First-principles data

formula  space group  case  method  remark  calculated Eg (direct) [eV]  experimental value
hexagonal AlGa2P3  No. 186  -  DFT (PBEsol)  -  1.540  -
monoclinic Sn2Ge2Se2TeS  No. 6  -  optB88-vdW  -  0.779  -
sinoite (disilicon dinitride oxide)  -  +2% [010] uniaxial strain  GLLB-SC  -  7.828  -
Suzuki-type MgLi6Cl8  No. 225  -  PBE0  -  8.309  -
Zn2SSe  P-4m2  +1% biaxial strain in the (001) plane  HSE06@PBE  -  2.491  -
zinc-blende CdTe  F-43m  -  DFT (PBE)  -  0.585  band gap = 1.44 eV
GeBi2Te4  -  2D slab  GLLB-SC  -  1.059  -
Sn2GeSiO8  Imm2  -  r2SCAN meta-GGA  -  2.498  -
rhombohedral Mg2PBr  No. 160  -  vdW-DF-cx  -  0.491  -
GeZr2O6  C2  +0.5% uniaxial strain along [001]  HSE06@PBE  -  6.251  -
orthorhombic NbTaLi2O6  No. 25  -  PBE0@PBE  -  4.651  -
cubic barium stannate  No. 221  -  DFT-LDA  -  1.169  smallest direct gap = 3.1 eV (cubic perovskite, single crystal, optical transmission)
monoclinic thorium titanate  No. 15  -  HSE06 hybrid DFT  -  5.061  -
cuprite cuprous oxide  -  -  PBEsol+U  -  0.676  band gap = 2.1 eV (298 K)
tetragonal PZT 50/50  No. 123  initial space group Cmmm  PBEsol0  doubtful: the step to a band edge, which was taken from another method's bands, may not hold here  4.312  -
orthorhombic Rb3NaH4  No. 47  -0.5% [010] uniaxial strain  r2SCAN meta-GGA  -  2.829  -
trigonal ZnCdS2  No. 156  at 6 GPa  DFT (PBEsol)  -  1.483  -
SrCd2P2  P-3m1  -  AM05  -  0.829  band gap = 1.29 eV (a direct gap, at 298 K, by photoluminescence, on a powder)
cubic Hf2SrBaO6  No. 225  -  TPSS  -  3.839  -
tetragonal SnC3  No. 115  -  GW (G₀W₀@PBE)  -  1.178  -
columbite titanium dioxide  -  -  r2SCAN meta-GGA  -  3.045  TiO2 (anatase, I41/amd): smallest direct gap = 3.5 eV
CuPt-ordered GaInAs2  -  -  HSE06 hybrid DFT  -  0.233  Ga0.5In0.5As (alloy, F-43m): band gap = 0.72 eV (polycrystal, 300 K, direct, n = 5e16 to 2.5e18 cm-3, photoconductivity)
orthorhombic ZrHf2O6  No. 71  at 3 GPa  HSE06@PBE  -  5.527  -
TiPtS2Se2  P2/m  -  PBE+D3(BJ)  doubtful: the gap is so narrow that the bands may be crossed or inverted  0.261  -